Task: estimate the PET-MAD-S 1.6 (machine-learned potential) result for quartz (SiO2) (space group P3221) (under uniaxial strain of +2% in the [0001] direction).
Answer: atomic volume 12.8 Å^3/atom
Experimentally, unstrained SiO2 (P3221) has a volume of 13.03 Å³/atom (diffraction).

Q: What does DFT-PBE give for B2 CeMg (space group Pm-3m)?
A: The atomic volume is 28.5 Å^3/atom.
In the lab, it shows a volume of 29.61 Å³/atom (diffraction).

Q: What does DFT (LDA) give for zinc-blende ZnTe (+2% (111) biaxial strain)?
A: The atomic volume is 27.4 Å^3/atom.
Experiment gives unstrained ZnTe (F-43m) a volume of 28.08 Å³/atom (diffraction).

Task: estimate the DFT-PBEsol result for AlAg (space group P4/nmm).
Answer: atomic volume 16.3 Å^3/atom
In experiments on AlAg (R-3m), the volume is 17.18 Å³/atom (diffraction).